1. tetragonal SnS (tin monosulfide) [P-4], spin-restricted: r2SCAN+rVV10 cell volume per atom 26 A^3/atom; vs experimental value: SnS (Pnma): volume 24.31 Å³/atom (diffraction)
2. tetragonal Cu<sub>2</sub>SO<sub>4</sub> (copper(I) sulfate) [I4<sub>1</sub>/a]: r2SCAN+U+rVV10 cell volume per atom 14 A^3/atom